Experiment gives CrB2 (P6/mmm) a density of 5.15 g/cm³. We ran DFT-PBEsol on CrB2 [#194] and found that its theoretical density is 5.316 g/cm3, its average nearest-neighbour interatomic distance is 1.849 Å, its a-axis length is 2.893 Å, its c lattice constant is 12.69 Å and its average of the 10 shortest interatomic distances from the Cr site is 2.182 Å.
We ran DFT-PBEsol on Cu2Ga3Al3 [#115] and found that its theoretical density is 5.771 g/cm3, its average nearest-neighbour interatomic distance is 2.748 Å, its a-axis length is 3.887 Å, its c lattice constant is 7.946 Å and its average of the 12 shortest interatomic distances from the Cu site is 2.769 Å.
In experiments on NiO (bunsenite, Fm-3m), the density is 6.809 g/cm³ (X-ray density). When NiO [#131] is calculated with DFT-PBEsol, the theoretical density is 6.475 g/cm3, the average nearest-neighbour interatomic distance is 1.862 Å, the a-axis length is 2.782 Å, the c lattice constant is 4.952 Å and the average of the 4 shortest interatomic distances from the Ni site is 1.862 Å.
We ran DFT-PBEsol on Ba2WReO6 [#225] and found that its theoretical density is 9.497 g/cm3, its average nearest-neighbour interatomic distance is 2.156 Å, its a-axis length is 8.031 Å and its average of the 12 shortest interatomic distances from the Ba site is 2.840 Å.
We ran DFT-PBEsol on Pb3SSe2 [Immm] and found that its theoretical density is 8.166 g/cm3, its average nearest-neighbour interatomic distance is 2.991 Å, its a-axis length is 4.265 Å, its b lattice parameter is 6.043 Å, its c lattice constant is 12.80 Å and its average of the 6 shortest interatomic distances from the Pb site is 3.019 Å.
In experiments on LuCo3B2 (P6/mmm), a = 4.959, c = 3.035 Å (diffraction). We ran DFT-PBEsol on LuCo3B2 [#191] and found that its theoretical density is 10.05 g/cm3, its average nearest-neighbour interatomic distance is 2.182 Å, its a-axis length is 4.882 Å, its c lattice constant is 2.989 Å and its average of the 4 shortest interatomic distances from the Co site is 2.054 Å.
As measured, Er (P63/mmc) has a density of 9.05 g/cm³ (298 K, from structural data) and a = 3.559, c = 5.592 Å. We ran DFT-PBEsol on hcp Er and found that its theoretical density is 9.312 g/cm3, its average nearest-neighbour interatomic distance is 3.480 Å, its a-axis length is 3.483 Å, its c lattice constant is 5.679 Å and its average of the 12 shortest interatomic distances from the Er site is 3.481 Å.
We ran DFT-PBE on TiNbC [#156] and found that its theoretical density is 6.232 g/cm3, its average nearest-neighbour interatomic distance is 2.153 Å, its a-axis length is 3.085 Å, its c lattice constant is 4.938 Å and its average of the 3 shortest interatomic distances from the Nb site is 2.183 Å.
When MnPtGe [#194] is calculated with DFT-PBE, the theoretical density is 11.73 g/cm3, the average nearest-neighbour interatomic distance is 2.604 Å, the a-axis length is 4.334 Å, the c lattice constant is 5.614 Å and the average of the 11 shortest interatomic distances from the Ge site is 2.758 Å.
We ran DFT-PBE on CdZnO2 [#8] and found that its theoretical density is 5.977 g/cm3, its average nearest-neighbour interatomic distance is 2.057 Å, its a-axis length is 12.59 Å, its b lattice parameter is 3.452 Å, its c lattice constant is 6.066 Å and its β (conventional cell) is 117.9 °.
As measured, Nb2CP (P63/mmc) has a density of 7.09 g/cm³ (theoretical density from lattice parameters) and a = 3.28, c = 11.5 Å (powder). We ran DFT-r2SCAN on Nb2CP [#194] and found that its theoretical density is 6.952 g/cm3, its average nearest-neighbour interatomic distance is 2.316 Å, its a-axis length is 3.306 Å, its c lattice constant is 11.55 Å and its average of the 6 shortest interatomic distances from the P site is 2.582 Å.
We ran DFT-PBE on CuPt-ordered AlGaAs2 [#160] and found that its theoretical density is 4.328 g/cm3, its average nearest-neighbour interatomic distance is 2.484 Å, its a-axis length is 4.060 Å, its c lattice constant is 19.88 Å and its average of the 4 shortest interatomic distances from the Al site is 2.482 Å.
When Cu4Zn4AsP3 [#215] (biaxially strained by +3% in the (001) plane) is calculated with DFT-PBE, the theoretical density is 5.854 g/cm3, the average nearest-neighbour interatomic distance is 2.475 Å, the minimum first-shell distance around Cu is 2.444 Å, the longest Cu–X distance (X = first-shell neighbor) is 3.060 Å and the out-of-plane strain normal to (001) is -3.772 %.
In the lab, Sc2O3 (D5_3, Ia-3) shows a density of 3.89 g/cm³. When A-type Sc2O3 is calculated with DFT-PBE, the theoretical density is 4.084 g/cm3, the average nearest-neighbour interatomic distance is 2.111 Å, the a-axis length is 3.381 Å, the c lattice constant is 5.664 Å and the average of the 7 shortest interatomic distances from the Sc site is 2.228 Å.
When Sc2AlN3 [#12] is calculated with DFT-PBEsol, the theoretical density is 4.268 g/cm3, the average nearest-neighbour interatomic distance is 2.127 Å, the a-axis length is 13.50 Å, the b lattice parameter is 3.072 Å, the c lattice constant is 6.126 Å and the β (conventional cell) is 103.3 °.
In experiments on MnS2 (hauerite, Pa-3), the density is 3.4816 g/cm³ (X-ray). We ran DFT-PBEsol on MnS2 [Pa-3] and found that its theoretical density is 4.920 g/cm3, its average nearest-neighbour interatomic distance is 2.255 Å, its a-axis length is 5.437 Å and its shortest interatomic distance involving Mn is 2.264 Å.